Within DFT (PBEsol), a (001)-oriented surface of rutile TiO<sub>2</sub> (No. 136) (film thickness 7.4 Å) is found to have a calculated minimum direct band gap of 1.690 eV. Measurements on bulk TiO2 (rutile, P42/mnm) find a smallest direct gap of 3.2 eV.
A (010)-oriented surface of Nb<sub>2</sub>O<sub>5</sub> (No. 59) (film thickness 12.9 Å) was studied in MACE-MPA-0+D3(BJ) (machine-learned potential), where its γ<sub>surf</sub> equals 0.9 J/m².
Within r2SCAN meta-GGA, a neutral W-on-Zn antisite in Ba2ZnWO6 (Fm-3m) (40-atom cell) is found to have a calculated maximum bandgap in the neighbourhood of the Fermi energy of 2.082 eV and a calculated E<sub>LUMO</sub> − E<sub>HOMO</sub> of 0.000 eV.
C substituting for N (site 2 of 6) in HfZrN<sub>2</sub> (No. 6) (16.7% C doping) was studied in r2SCAN meta-GGA, where its length of lattice vector a equals 5.613 angstrom, its length of lattice vector b equals 3.234 angstrom, its lattice constant c equals 7.923 angstrom, its average nearest-neighbor distance at the 6-coordinate dopant site equals 2.276 angstrom and its change in average atomic volume equals 1.276 %.
2H-VS2 (P63/mmc) was studied in SevenNet-0 (machine-learned potential) (remark: doubtful: it includes the strain energy of another functional's geometry), where its formation enthalpy equals -0.8 eV atom⁻¹.
Within PET-MAD-S 1.6 (machine-learned potential), TiNbN<sub>2</sub> (No. 141) is found to have a formation enthalpy of -1.6 eV atom⁻¹.
Within DFT (PBEsol), Co2Cu (P2/m) is found to have a length of lattice vector a of 4.324 angstrom, a length of lattice vector b of 2.454 angstrom, a lattice constant c of 6.062 angstrom and a lattice parameter β (conventional cell) of 91.39 degrees.
Within PET-MAD-S 1.6 (machine-learned potential), a neutral C-site vacancy (next to 3 Hf and 3 Ti) in Ti<sub>3</sub>Hf<sub>2</sub>C<sub>2</sub>N<sub>3</sub> (No. 160) (40-atom cell, μ<sub>i</sub> = μ<sub>i</sub>(pure element)) is found to have an energy of formation of 1.6 eV.
Within DFT-LDA, Y3NbO7 (Cmcm) is found to have a calculated E<sub>g</sub> of 2.9 eV.
Within LAK, neutral antisite Sr on the Ta sublattice in cubic perovskite SrTaO<sub>3</sub> (40-atom cell, μ<sub>i</sub> = μ<sub>i</sub>(pure element)) (remark: doubtful: it includes the strain energy of another functional's geometry) is found to have an energy of formation of 1.6 eV.
Within PET-OMAD-S (machine-learned potential), In<sub>4</sub>PN<sub>3</sub> (No. 215) is found to have a Hill-averaged shear modulus G<sub>H</sub> of 38.68 GPa, a Young's modulus (Voigt–Reuss–Hill average) of 103.6 GPa, an energy relative to the composition-weighted average of InP and InN in their F-43m forms of 115.9 meV/atom, a Poisson's ratio (Voigt–Reuss–Hill average) of 0.339, a Vickers hardness H<sub>V</sub> from an empirical formula of 5.841 GPa and an aggregate compressional wave velocity V<sub>P</sub> of 5.044 km s⁻¹.
Ge substituting for Al (site 2 of 2) in gamma-AlH<sub>3</sub> (8.33% Ge doping) was studied in r2SCAN+D3(BJ) (remark: doubtful), where its total magnetization of the cell equals 1 Bohr magnetons.
A (11-20)-oriented surface of R8 Si (H-terminated 7.1 Å slab) was studied in DFT (PBE), where its slab thickness between the outermost non-H nuclei equals 6.705 angstrom and its d<sub>min</sub> (non-H atoms only) equals 2.322 angstrom.
The (100) surface of Ga2AlSbAs2 (I-4m2) (8.2 Å film) was studied in DFT (PBE), where its conduction band minimum below the vacuum level equals 4.0 eV.
A neutral Nb-site vacancy (site 2 of 2) in TaNb<sub>3</sub>O<sub>8</sub> (No. 65) (periodic cell with 24 atoms) was studied in DFT (PBEsol), where its mean radial shift ⟨Δr⟩ of the defect's first neighbours (negative if inward) equals 0.139 angstrom and its max. displacement of host atoms equals 0.255 angstrom.
A 2D sheet of HfPt<sub>2</sub>SSe<sub>5</sub> (No. 8) (layer number N = 1) was studied in PBE+D3(BJ) (remark: doubtful), where its ionization potential (IP) equals 5.4 eV.
A sheet of CrOCl (Pmmn) (3 layers) was studied in r2SCAN+rVV10, where its magnetization M equals 1.0 μB per atom.
Within DFT-LDA, zinc-blende CdTe is found to have a calculated E<sub>g</sub> of 0.4 eV. As measured, it has a band gap of 1.44 eV (β, 300 K).
InGa<sub>2</sub>AlO<sub>6</sub> (No. 8) was studied in DFT (PBE), where its effective mass of electrons equals 0.26 m_e.
InAlSb<sub>2</sub> (No. 160) was studied in DFT (PBE), where its length of lattice vector a equals 4.545 angstrom, its lattice constant c equals 22.28 angstrom, its ρ<sub>calc</sub> equals 4.816 g/cm^3, its average nearest-neighbour interatomic distance equals 2.740 angstrom and its shortest nearest-neighbor distance equals 2.692 angstrom.
Within MACE-MPA-0 (machine-learned potential), CsKNa<sub>2</sub> (No. 123) is found to have a C<sub>11</sub> of 2.71 GPa, a C<sub>12</sub> of 2.53 GPa, a C<sub>13</sub> of 2.24 GPa, a C<sub>33</sub> of 4.23 GPa, a C<sub>44</sub> of 1.95 GPa and a highest Gamma-point phonon wavenumber of the calculated cell of 80.16 cm^-1.
Within LAK, a neutral C interstitial in RuB2 (Pmmn) (24-atom cell) is found to have a density of states within about 0.4 eV of the Fermi energy of 0.245 states/eV per atom.
NaCoF<sub>4</sub> (No. 65) was studied in PBEsol+U, where its magnetization M equals 0.7 μB per atom.
A (010)-oriented surface of W<sub>2</sub>GeSi<sub>3</sub> (No. 38) (film thickness 9.1 Å) was studied in DFT (PBEsol), where its γ<sub>surf</sub> equals 2.4 J/m².
A (001)-oriented surface of PtPdZn<sub>2</sub> (No. 63) (film thickness 8.1 Å) was studied in DFT (PBE) (remark: doubtful: it includes the strain energy of another functional's geometry), where its γ<sub>surf</sub> equals 1.3 J/m².
CuAu-ordered InGaP<sub>2</sub> was studied in DFT-LDA, where its Hill-averaged shear modulus G<sub>H</sub> equals 42.70 GPa, its Young's modulus (Voigt–Reuss–Hill average) equals 108.6 GPa, its energy relative to the composition-weighted average of InP and GaP in their F-43m forms equals 25.29 meV/atom, its Poisson's ratio (Voigt–Reuss–Hill average) equals 0.272, its aggregate compressional wave velocity V<sub>P</sub> equals 5.438 km s⁻¹ and its isotropic aggregate V<sub>S</sub> equals 3.044 km s⁻¹.
Within PET-OMAD-S (machine-learned potential), neutral antisite Se on the Pt sublattice in a sheet of PtSe<sub>2</sub> (supercell size: 36 atoms, chemical potential limit: Se-rich) is found to have an energy of formation of 0.5 eV.
Within DFT-LDA, a (11-20)-oriented slab of AlB<sub>2</sub> (approx. thickness 8 Å, Mn instead of the outermost Al) is found to have a density of states within about 0.2 eV of the Fermi energy of 0.351 states/eV per atom, a spin polarization around the Fermi energy of -9.40 % and a largest local spin magnetic moment μ<sub>spin</sub> of 2.033 Bohr magnetons.
Within DFT (PBEsol), the (100) surface of PtNiSi2 (Pmn21) (6.9 Å film) is found to have a density of states within about 0.4 eV of the Fermi energy of 0.421 states/eV per atom.
Within HSE06@PBE, a neutral O-site vacancy (4-fold site) in M'-YTaO<sub>4</sub> (No. 13) (periodic cell with 24 atoms) is found to have a calculated maximum bandgap in the neighbourhood of the Fermi energy of 3.051 eV and a calculated E<sub>LUMO</sub> − E<sub>HOMO</sub> of 2.166 eV. When YTaO4 (P2/c) is measured, the optical gap is 5.1 eV (at an unstated temperature, from absorption and luminescence, on a powder).
A (110)-oriented surface of Ca<sub>4</sub>ZnO<sub>5</sub> (No. 87) (film thickness 21.1 Å) was studied in HSE06@PBE, where its calculated minimum direct band gap equals 3.751 eV.
Within PBE0@PBE, a (110)-oriented surface of zircon (ZrSiO<sub>4</sub>) (film thickness 9.4 Å) is found to have a conduction band minimum below the vacuum level of 2.4 eV.